{"compound": "Tl2U2SnSe6", "space_group": "C2/m, monoclinic", "method": "r²SCAN+rVV10", "density of electronic states at εF [per eV per atom]": 0.20}
{"compound": "FrH2AsO4", "space_group": "Fdd2", "method": "HSE", "calculated smallest direct band-gap energy Eg,dir [eV]": 5.79, "calculated band gap including spin-orbit coupling [eV]": 5.77, "calculated SOC-corrected minimum direct gap [eV]": 5.77}
{"compound": "Mn3CoRh2As3", "space_group": "Amm2, orthorhombic", "method": "r²SCAN", "mean Mn Bader volume [Å3]": 11.1, "mean Co Bader volume [Å3]": 11.9, "mean Rh Bader volume [Å3]": 16.7, "mean As Bader volume [Å3]": 17.1}
{"compound": "K4IO6", "space_group": "R-3c, rhombohedral", "method": "r²SCAN", "ħω_p [eV]": 0.31, "Fermi velocity vF (rms) [×10⁵ m/s]": 0.41, "ρ0 × λ [×10⁻¹⁶ Ω m²]": 237, "ωp,min [eV]": 0.26, "maximum plasma frequency [eV]": 0.33, "ρ0λ along the best axis [×10⁻¹⁶ Ω m²]": 222}
{"compound": "AgSO3F", "space_group": "C2/m", "method": "HSE", "calculated Eg [eV]": 4.67}
{"compound": "Sc4MgRh3", "space_group": "P4/mmm", "method": "r²SCAN", "unscreened Drude plasma energy [eV]": 3.88, "lowest bare plasma energy over all polarisations [eV]": 3.77, "energy of the lowest-lying plasmon [eV]": 12.88, "−ε1/ε2 at 633 nm": 0.13, "solar-weighted absorptance of an optically thick sample [%]": 45, "visible light transmission (VLT) through a 10 nm film [%]": 45}
{"compound": "Ti4NbGa3", "space_group": "I4/mcm", "method": "r²SCAN", "mean Ti Bader volume [Å3]": 12.3, "mean Nb Bader volume [Å3]": 17.8, "mean Ga Bader volume [Å3]": 21.4}
{"compound": "Rb3OsO4(OH)2", "space_group": "P2_1/m, monoclinic", "method": "r²SCAN", "mean Bader effective charge QB of Rb [e]": 0.87, "mean Bader effective charge QB of Os [e]": 2.72, "mean Bader effective charge QB of O [e]": -1.08, "mean Bader effective charge QB of H [e]": 0.57}
{"compound": "LaAmO4", "space_group": "R-3m, rhombohedral", "method": "r²SCAN", "Am local moment [μ_B]": 4.21}
{"compound": "Sn3SeS3", "space_group": "P2_1/m, monoclinic", "method": "r²SCAN+rVV10", "total DOS at the Fermi energy calculated with SOC [per eV per atom]": 0.02}
{"compound": "Y3IrSi3", "space_group": "C2/m", "method": "r²SCAN", "mean atomic volume [Å³/atom]": 20.2}
{"compound": "LiCuSbO4", "space_group": "Imma, orthorhombic", "method": "r²SCAN+U", "magnetization [T]": 0.15}
{"compound": "Li2NiMn2TiO8", "space_group": "C2/m, monoclinic", "method": "HSE", "maximum absolute local magnetic moment on Mn (atomic-sphere integration) [μ_B]": 2.66, "maximum absolute local magnetic moment on Ni (atomic-sphere integration) [μ_B]": 1.68}
{"compound": "CdSb6S8I4", "space_group": "P-1, triclinic", "method": "r²SCAN+rVV10", "minimum Sb–S interatomic distance [Å]": 2.46, "minimum Cd–S interatomic distance [Å]": 2.67, "minimum Sb–I interatomic distance [Å]": 3.03}
{"compound": "melilite-type Ba2MnSi2O7", "method": "r²SCAN+U", "band-gap shift per unit pressure [meV/GPa]": 18.1, "calculated hydrostatic deformation potential of the gap (dE_g/dlnV) [eV]": -1.59, "calculated derivative of the smallest direct gap with respect to ln V [eV]": -1.44, "normalized volume derivative of the magnetic moment, (V/M)(dM/dV)": 0.02, "hydrostatic bulk modulus [GPa]": 87.6}
{"compound": "WRh8", "space_group": "I4/mmm", "method": "r²SCAN", "density of electronic states at εF [per eV per atom]": 0.96}
{"compound": "InGaSe3", "space_group": "P6_1, hexagonal", "method": "HSE", "calculated smallest direct band-gap energy Eg,dir [eV]": 2.33, "calculated band gap including spin-orbit coupling [eV]": 2.25}
{"compound": "IrV2S6", "space_group": "P-1, triclinic", "method": "r²SCAN+rVV10", "convex hull distance ΔE_hull [meV/atom]": 61, "E_coh per atom [eV atom⁻¹]": 4.82, "mass density [g/cm³]": 4.89, "formation energy per atom including spin-orbit coupling [eV atom⁻¹]": -0.831}
{"compound": "CaLaFeTaO6", "space_group": "Pc, monoclinic", "method": "r²SCAN+U", "band-gap shift per unit pressure [meV/GPa]": -27.0, "calculated hydrostatic deformation potential of the gap (dE_g/dlnV) [eV]": 4.20, "calculated derivative of the smallest direct gap with respect to ln V [eV]": 3.59, "normalized volume derivative of the magnetic moment, (V/M)(dM/dV)": 0.01, "hydrostatic bulk modulus [GPa]": 156}
{"compound": "Sr3Mg11", "space_group": "Immm, orthorhombic", "method": "r²SCAN", "energy width ΔE of the hyperbolic window [eV]": 0.00, "average interband ε₂ between 800 and 2500 nm": 50}
{"compound": "SrIr2Zn5", "space_group": "Immm, orthorhombic", "method": "r²SCAN", "400–700 nm absorption cross section per volume of a sphere in water in the small-particle limit [μm²/μm³]": 21, "700–1350 nm absorption cross section per volume of a sphere in water in the small-particle limit [μm²/μm³]": 7.1}
{"compound": "Sc6RhAu5", "space_group": "Cmmm", "method": "r²SCAN", "interband contribution to ε2 at 3 eV": 7.8, "interband contribution to ε2 at 5 eV": 8.4}
{"compound": "CrF5 (chromium(V) fluoride)", "space_group": "Pnma, orthorhombic", "expt.": "CrF5 (Pbcm): formation enthalpy = -1244 kJ/mol, or -2.149 eV per atom (give or take 0.021, at 298 K, from gas-phase and heterogeneous equilibria)", "method": "r²SCAN+U+rVV10", "ΔEf [eV atom⁻¹]": -2.27}
{"compound": "YCuSnS3", "space_group": "Ama2, orthorhombic", "method": "r²SCAN shifted to the HSE06 gap", "calculated E_onset − Eg [eV]": 0.52, "energy at which direct absorption first reaches 10 per micrometre [eV]": 3.14, "absorption coefficient at 589 nm from direct transitions [per μm]": 0.00, "ideal solar conversion efficiency of a 0.5 micron thick PV cell without phonon-assisted absorption [%]": 8.9}